Simulation summary

- AcHO2 (space group P21/m), (100) surface, 8.7 Å film: DFT-PBEsol valence band maximum below the vacuum level 4.5 eV
- KN<sub>6</sub>Rb (space group I422, No. 97): DFT-HSE06 mass density 2.375 g/cm3, ⟨d<sub>NN</sub>⟩ 1.649 Å, unit-cell parameter a 6.273 Å, c-axis lattice parameter 7.414 Å, mean K–neighbor distance (8 nearest neighbors) 3.073 Å, mean Rb–neighbor distance (8 nearest neighbors) 3.073 Å
- Mo<sub>2</sub>S<sub>3</sub>Se<sub>3</sub>Ta (space group Cm, No. 8): r2SCAN-L (remark: doubtful: it includes the strain energy of another functional's geometry) E<sub>form</sub> -0.9 eV atom⁻¹
- Sc2PBi (space group P63/mmc), (11-20) surface, 3.8 Å film: DFT-HSE06 computed smallest valence-to-conduction band gap at the same k-point 1.412 eV
- Hf<sub>4</sub>S<sub>10</sub>Ti (space group P-3m1, No. 164), neutral S interstitial (S<sub>i</sub>), cell size N<sub>atoms</sub> = 45: DFT (LDA) computed energy of the lowest unoccupied state relative to the highest occupied state 0.045 eV
- Ti3SiO (space group Cmcm), N substituting for O, 1 in 6: DFT-HSE06 D(E) averaged from about 0.4 eV below to about 0.4 eV above E<sub>F</sub> 0.333 states/eV per atom
- KBH4 (space group P42/nmc): HISS computed smallest valence-to-conduction band gap at the same k-point 8.063 eV
- CrKLiO<sub>4</sub> (space group I-4, No. 82), (100) facet, 13.8 Å thick layer: DFT-HSE06 computed smallest valence-to-conduction band gap at the same k-point 4.567 eV
- Cs3YF6 (space group P-1), neutral F vacancy (site 3 of 3), 30-atom cell: DFT-r2SCAN total spin moment m<sub>s</sub> of the cell 1 Bohr magnetons
- O<sub>8</sub>W<sub>2</sub>Zr (space group Pmn2<sub>1</sub>, No. 31), Cl substitutional on O (Cl<sub>O</sub>) (site 4 of 6), sublattice concentration 1/32: DFT-PBEsol substitution energy E<sub>sub</sub> 2.0 eV
- InSc<sub>3</sub>Zn<sub>2</sub> (space group P4/mmm, No. 123), (101) facet, 9.5 Å thick layer: DFT-r2SCAN work function 3.6 eV
- SiTi<sub>5</sub> (space group R32, No. 155), (10-10) facet, 5.7 Å thick layer: DFT-r2SCAN surface energy 2.2 J/m²
- Ba2Pd6SiP (space group R-3m), neutral C interstitial, 30-atom cell: r2SCAN+SOC D(E) averaged from about 0.4 eV below to about 0.4 eV above E<sub>F</sub> 0.322 states/eV per atom
- Hf2CSn (space group R3m): DFT-r2SCAN D(E) averaged from about 0.4 eV below to about 0.4 eV above E<sub>F</sub> 0.311 states/eV per atom
- FeNi<sub>4</sub>Zr (space group F-43m, No. 216): DFT-r2SCAN magnetic moment per atom 0.7 μB per atom
- AsIn<sub>2</sub>P (space group Pmn2<sub>1</sub>, No. 31), Ge substitutional on In (Ge<sub>In</sub>) (next to 4 As), sublattice concentration 1/16: DFT-PBEsol (remark: doubtful) total spin moment m<sub>s</sub> of the cell 0.303 Bohr magnetons, largest atomic spin magnetic moment 0.026 Bohr magnetons
- Bi<sub>2</sub>ILaO<sub>4</sub> (space group P4/mmm, No. 123), neutral Xe in an interstitial position (Xe<sub>i</sub>), pure-element reservoirs, 32-atom supercell: SevenNet-0 (machine-learned potential) E<sub>f</sub> 4.7 eV
- AgPt<sub>5</sub>Si (space group P4/mmm, No. 123), As substitutional on Si (As<sub>Si</sub>), sublattice concentration 1/4: optB88-vdW (remark: doubtful: it includes the strain energy of another functional's geometry) substitution energy E<sub>sub</sub> 1.6 eV
- Co<sub>2</sub>Ta (space group Cmcm, No. 63): DFT-r2SCAN (remark: doubtful) cell volume per atom 13 Å³/atom [experimental value: Co2Ta (Fd-3m): volume 12.59 Å³/atom (diffraction)]
- AlB2-type CrB2 (space group P6/mmm): DFT (LDA) D(E) averaged from about 0.2 eV below to about 0.2 eV above E<sub>F</sub> 0.874 states/eV per atom, Fermi-surface average of v<sub>F</sub> 2.776 10⁵ m/s, spin polarization near E<sub>F</sub> 41.66 %, largest atomic spin magnetic moment 0.349 Bohr magnetons [experimental value: ordered moment 0.5 μB (for Cr, in a cycloidal order, by neutron scattering, on a very thin sample)]
- CrF<sub>2</sub>O<sub>8</sub>P<sub>2</sub>V (space group P-1, No. 2): DFT-HSE06 unit-cell parameter a 5.032 Å, b lattice parameter 5.185 Å, c-axis lattice parameter 7.218 Å
- double perovskite MoCoSr2O6 (space group I4/m, no. 87): DFT-PBEsol (remark: doubtful: two programs disagree under PBEsol) spin polarization near E<sub>F</sub> -69.67 %
- C<sub>5</sub>SiTa<sub>4</sub>Zr<sub>2</sub> (space group Pm, No. 6): DFT-HSE06 D(E) averaged from about 0.4 eV below to about 0.4 eV above E<sub>F</sub> 0.238 states/eV per atom
- CoCuCrS4 (space group P222): vdW-DF-C09 cell volume per atom 19 Å³/atom